compound	space group	theory	result	measured
β-indium monoselenide	-	Boltzmann equation in r2SCAN+rVV10	fractional contribution of intermode tunnelling to κ_ph at room temperature from the phonon Boltzmann equation in r2SCAN 0.43 %; lattice thermal conductivity anisotropy ratio κ_max/κ_min at room temperature (BTE, r2SCAN) 7.51; lattice thermal conductivity along the least conductive direction at room temperature (BTE, r2SCAN) 1.61 W m-1 K-1; average phonon linewidth-to-frequency ratio at room temperature from the Boltzmann transport equation with r2SCAN 0.90 %; orientation-averaged phonon thermal conductivity at room temperature from r²SCAN Boltzmann transport calculations 8.58 W m-1 K-1	InSe (γ, R3m): thermal conductivity 0.76 W/(m K) (along c)
orthorhombic Sr2Si	Pnma	Boltzmann equation in r2SCAN	fractional contribution of intermode tunnelling to κ_ph at room temperature from the phonon Boltzmann equation in r2SCAN 9.00 %; κ_ph anisotropy (most conductive over least conductive direction) at room temperature in r2SCAN 1.19; minimum over directions of the r2SCAN lattice thermal conductivity (LTC) at room temperature 1.39 W m-1 K-1; mean relative phonon linewidth at room temperature (r2SCAN) 2.2 %; orientation-averaged phonon thermal conductivity at room temperature from r²SCAN Boltzmann transport calculations 1.52 W m-1 K-1	-
monoclinic calcium gallate	-	Boltzmann equation in r2SCAN	fractional contribution of intermode tunnelling to κ_ph at room temperature from the phonon Boltzmann equation in r2SCAN 31.79 %; average phonon linewidth-to-frequency ratio at room temperature from the Boltzmann transport equation with r2SCAN 2.64 %	-
β-cadmium orthotellurate	-	Boltzmann equation in r2SCAN	fractional contribution of intermode tunnelling to κ_ph at room temperature from the phonon Boltzmann equation in r2SCAN 8.18 %; lattice thermal conductivity anisotropy ratio κ_max/κ_min at room temperature (BTE, r2SCAN) 1.14; lattice thermal conductivity along the least conductive direction at room temperature (BTE, r2SCAN) 4.15 W m-1 K-1; average phonon linewidth-to-frequency ratio at room temperature from the Boltzmann transport equation with r2SCAN 3.57 %; mean phonon thermal conductivity at room temperature calculated with the r2SCAN functional 4.53 W m-1 K-1	-
LuSbS3	P21/m	Boltzmann equation in r2SCAN+D4	fractional contribution of intermode tunnelling to κ_ph at room temperature from the phonon Boltzmann equation in r2SCAN 3.17 %; orientation-averaged phonon thermal conductivity at room temperature from r²SCAN Boltzmann transport calculations 4.65 W m-1 K-1; mean relative phonon linewidth at room temperature (dispersion-corrected r2SCAN) 1.9 %; lattice thermal conductivity along the least conductive direction at room temperature (BTE, r2SCAN) 0.93 W m-1 K-1; lattice thermal conductivity anisotropy κ_max/κ_min at room temperature (dispersion-corrected r2SCAN) 8.3	-
tetragonal copper aluminum ditelluride (CuAlTe2)	I-42d, No. 122	Boltzmann equation in r2SCAN+rVV10	fractional contribution of intermode tunnelling to κ_ph at room temperature from the phonon Boltzmann equation in r2SCAN 1.00 %; lattice thermal conductivity anisotropy ratio κ_max/κ_min at room temperature (BTE, r2SCAN) 1.03; lattice thermal conductivity along the least conductive direction at room temperature (BTE, r2SCAN) 10.71 W m-1 K-1; mean relative phonon linewidth at room temperature (dispersion-corrected r2SCAN) 0.9 %; orientation-averaged phonon thermal conductivity at room temperature from r²SCAN Boltzmann transport calculations 10.94 W m-1 K-1	thermal conductivity 5.6 W/(m K) (300 K, less the electrons' part)
rhombohedral ordered Ga0.5Al0.5O	R-3m, No. 166	Boltzmann equation in r2SCAN	fractional contribution of intermode tunnelling to κ_ph at room temperature from the phonon Boltzmann equation in r2SCAN 0.00 %; mean relative phonon linewidth at room temperature (r2SCAN) 1.1 %	-
tetragonal CaCdZn2Se4	I-42m, No. 121	Boltzmann equation in r2SCAN+rVV10	fractional contribution of intermode tunnelling to κ_ph at room temperature from the phonon Boltzmann equation in r2SCAN 5.69 %; lattice thermal conductivity anisotropy κ_max/κ_min at room temperature (dispersion-corrected r2SCAN) 1.49; minimum over directions of the lattice thermal conductivity (LTC) at room temperature using r²SCAN with a dispersion correction 1.90 W m-1 K-1; mean relative phonon linewidth at room temperature (dispersion-corrected r2SCAN) 2.0 %; orientation-averaged phonon thermal conductivity at room temperature from r²SCAN Boltzmann transport calculations 2.53 W m-1 K-1	-